Calculated properties

## PbPtSeTe (R3m)
PET-OMAD-S (machine-learned potential) results
remark: without LO-TO splitting
maximum zone-center phonon frequency (no LO-TO splitting): 173 cm-1

## TiZrVC2 (R3m)
PET-OMat-S (machine-learned potential) results
remark: without LO-TO splitting
maximum zone-center phonon frequency (no LO-TO splitting): 631 cm-1

## CuAl3 (I4/mmm)
PET-OMAD-S (machine-learned potential) results
remark: without LO-TO splitting
maximum zone-center phonon frequency (no LO-TO splitting): 331 cm-1

## BN (F-43m), -2% biaxial strain in the (110) plane
PBEsol results
remark: without LO-TO splitting
maximum zone-center phonon frequency (no LO-TO splitting): 1122 cm-1
experiment: unstrained BN (zinc blende (cubic), F-43m): highest zone-centre phonon = 1056 cm⁻¹ (Raman scattering)

## ordered Ga0.75Al0.25Sb (R3m)
PBEsol results
remark: without LO-TO splitting
maximum zone-center phonon frequency (no LO-TO splitting): 321 cm-1

## GaAs, [110], [001] shear strain component = +2.25%
PBEsol results
remark: without LO-TO splitting
maximum zone-center phonon frequency (no LO-TO splitting): 270 cm-1
experiment: unstrained GaAs (F-43m): highest zone-centre phonon = 267.5 cm⁻¹ (zone-centre TO phonon)

## ordered Ta0.75Nb0.25C (P4/mmm)
PET-OMat-S (machine-learned potential) results
remark: without LO-TO splitting
maximum zone-center phonon frequency (no LO-TO splitting): 600 cm-1

## HfV3N4 (P4/mmm)
r2SCAN results
remark: without LO-TO splitting
maximum zone-center phonon frequency (no LO-TO splitting): 658 cm-1

## HfPdSi (F-43m)
PBEsol results
remark: without LO-TO splitting
maximum zone-center phonon frequency (no LO-TO splitting): 272 cm-1

## hcp Mg (P63/mmc)
r2SCAN results
remark: without LO-TO splitting
maximum zone-center phonon frequency (no LO-TO splitting): 264 cm-1
experiment: highest zone-centre phonon = 7.23 THz (hcp, 290 K, Γ3+ mode, from force-constant fit to measured phonon data)

## Si2P2O (Cmc21)
PBEsol results
remark: without LO-TO splitting
maximum zone-center phonon frequency (no LO-TO splitting): 879 cm-1

## layered LiCoO2 (R-3m), +0.75% biaxial strain in the (0001) plane
PET-OMAD-S (machine-learned potential) results
remark: without LO-TO splitting
maximum zone-center phonon frequency (no LO-TO splitting): 589 cm-1
experiment: unstrained LiCoO2 (rhombohedral layered, R-3m): highest zone-centre phonon = 595 cm⁻¹ (Raman spectroscopy)

## ScLiS2 (P3m1)
PBEsol results
remark: without LO-TO splitting
maximum zone-center phonon frequency (no LO-TO splitting): 411 cm-1

## K2MgCl4 (I4/mmm)
PBEsol results
remark: without LO-TO splitting
maximum zone-center phonon frequency (no LO-TO splitting): 311 cm-1

## B4C3 (R-3m)
PBEsol results
remark: without LO-TO splitting
maximum zone-center phonon frequency (no LO-TO splitting): 1205 cm-1

## Cu3Au-type Ni3Sn
PBEsol results
remark: without LO-TO splitting
maximum zone-center phonon frequency (no LO-TO splitting): 262 cm-1